First-principles data

With PBEsol, we obtain for rutile-type tantalum dioxide (-3.6% biaxial strain in (110), no Poisson relaxation) a mean density of states in a window of roughly ±0.2 eV centred on EF of 0.346 states/eV per atom, an E_strained − E_unstrained of 73.99 meV per atom and a mean in-plane stress σ∥ (positive = tensile) of -30.63 GPa. With LDA, we obtain for kotulskite (palladium monotelluride) in P6_3/mmc a mean density of states in a window of roughly ±0.2 eV centred on EF of 0.528 states/eV per atom and an average Fermi velocity of 5.723 10⁵ m/s. With v2-sregTM, we obtain for HfZrIr2Co2In2 in P-4m2 (under biaxial strain of -1.6% in the (001) plane) a mean density of states in a window of roughly ±0.2 eV centred on EF of 0.313 states/eV per atom, a spin polarisation near the Fermi level of 88.55 % and a largest local spin magnetic moment μ_spin of 1.163 μ_B. With PBEsol, we obtain for ZrMoGe4 in F222 (lattice parameters set to TiMoGe4 values) a mean density of states in a window of roughly ±0.2 eV centred on EF of 0.425 states/eV per atom. Calculations on Pd2AgSb in P4/mmm with PBEsol+SOC yield a mean density of states in a window of roughly ±0.2 eV centred on EF of 0.458 states/eV per atom and an average Fermi velocity of 6.250 10⁵ m/s. Calculations on NbCdI4 in C2/m with rev-vdW-DF2 yield a mean density of states in a window of roughly ±0.2 eV centred on EF of 0.710 states/eV per atom. With GAM, we obtain for Ti3Te4 in C2/m (under 1.5 GPa) a mean density of states in a window of roughly ±0.2 eV centred on EF of 0.833 states/eV per atom. With r²SCAN, we obtain for RuNiCo4 in C2/m (lattice parameters set to RuIrCo4 values) a mean density of states in a window of roughly ±0.2 eV centred on EF of 0.891 states/eV per atom, a spin polarisation near the Fermi level of -58.35 % and a largest local spin magnetic moment μ_spin of 2.134 μ_B. Calculations on InAl2B2BiSb4 in Imm2 (shear strain of +2.25% between the [001] and [100] directions) with PBEsol yield a mean density of states in a window of roughly ±0.2 eV centred on EF of 0.127 states/eV per atom, an E_strained − E_unstrained of 1.521 meV per atom and a tangential stress of 0.853 GPa. When MnO2 (P42/mnm) is measured, the ordered moment is 2.34 μB (for Mn). Calculations on beta-MnO2 in P42/mnm with LDA yield a mean density of states in a window of roughly ±0.2 eV centred on EF of 0.250 states/eV per atom and a largest local spin magnetic moment μ_spin of 2.600 μ_B. With OFR2, we obtain for BaMg5Au2 in Immm a mean density of states in a window of roughly ±0.2 eV centred on EF of 0.577 states/eV per atom. Calculations on LiScHfCoCu2Al3 in Pm with BEEF-vdW yield a mean density of states in a window of roughly ±0.2 eV centred on EF of 0.645 states/eV per atom. With AM05, we obtain for U2N2Te in P-3m1 a mean density of states in a window of roughly ±0.2 eV centred on EF of 1.923 states/eV per atom, a spin polarisation near the Fermi level of 72.63 % and a largest local spin magnetic moment μ_spin of 1.780 μ_B. With PBEsol, we obtain for YAu2Sn2 in P4/nmm a mean density of states in a window of roughly ±0.2 eV centred on EF of 0.314 states/eV per atom. Calculations on Pt2Cu7 in Immm with PBEsol yield a mean density of states in a window of roughly ±0.2 eV centred on EF of 0.469 states/eV per atom, a G_Hill of 60.20 GPa, a Young's modulus (Voigt–Reuss–Hill average) of 163.3 GPa, a Poisson's ratio from the Hill-averaged bulk and shear moduli of 0.357, an aggregate compressional wave velocity VP of 4.642 km/s and an isotropic aggregate VS of 2.192 km/s. Calculations on Al3Te2Se2 in C2/m (under biaxial strain of +1.5% in the (100) plane) with PBEsol yield a mean density of states in a window of roughly ±0.2 eV centred on EF of 0.227 states/eV per atom, an E_strained − E_unstrained of 3.270 meV per atom and a mean in-plane stress σ∥ (positive = tensile) of 1.510 GPa. Calculations on TiWMn in I4mm (+1% biaxial strain in the (110) plane) with PBEsol yield a mean density of states in a window of roughly ±0.2 eV centred on EF of 0.437 states/eV per atom, an average Fermi velocity of 5.349 10⁵ m/s, an E_strained − E_unstrained of 2.890 meV per atom and a mean in-plane stress σ∥ (positive = tensile) of 3.495 GPa. Calculations on LaCoPdSb2 in P4/nmm with TASK yield a mean density of states in a window of roughly ±0.2 eV centred on EF of 0.394 states/eV per atom. With SCAN+rVV10, we obtain for AuIn2SnBi in P3m1 (+3% biaxial strain in the (0001) plane, other dimensions held) a mean density of states in a window of roughly ±0.2 eV centred on EF of 0.461 states/eV per atom, an E_strained − E_unstrained of 16.76 meV per atom and a mean in-plane stress σ∥ (positive = tensile) of 3.234 GPa. With r²SCAN+D3(BJ), we obtain for Nb2SiSe2 in R-3m a mean density of states in a window of roughly ±0.2 eV centred on EF of 0.412 states/eV per atom. Calculations on Nb2Os in P-3m1 with PBEsol yield a mean density of states in a window of roughly ±0.2 eV centred on EF of 0.601 states/eV per atom and an average Fermi velocity of 5.937 10⁵ m/s. Calculations on RbReF6 in Fm-3m with PBEsol (remark: doubtful: the average over energy may be far from the value at the Fermi level itself, and can even change the other way) yield a mean density of states in a window of roughly ±0.2 eV centred on EF of 1.032 states/eV per atom. Calculations on FeRhPdGa in F-43m with PBEsol yield a mean density of states in a window of roughly ±0.2 eV centred on EF of 0.985 states/eV per atom, an average Fermi velocity of 2.254 10⁵ m/s, a spin polarisation near the Fermi level of -67.71 % and a largest local spin magnetic moment μ_spin of 2.999 μ_B. Calculations on Zr5Te4 in I4/m with r²SCAN+rVV10 yield a mean density of states in a window of roughly ±0.2 eV centred on EF of 0.584 states/eV per atom.